Computed values

Formula & Symmetry & Case & Method & Atomic volume [A^3/atom] & experiment \\
\hline
Ge2Bi2S2Te3 & R3m & -0.8% biaxial strain in the (0001) plane & rev-vdW-DF2 & 28.4 & - \\
Sc2GeCl2 & R-3m & - & rev-vdW-DF2 & 22.1 & - \\
Bi2 Sn1 Zn1 & P4/mmm, no. 123 & - & r²SCAN & 27.0 & - \\
Ba2 Mn1 O6 Te1 & P4/mmm, no. 123 & P4/mmm chemical order, 33% hetero-pairs & GGA-PBEsol & 13.5 & Ba2 Mn1 O6 Te1 (Fm-3m): volume 13.91 Å³/atom (diffraction) \\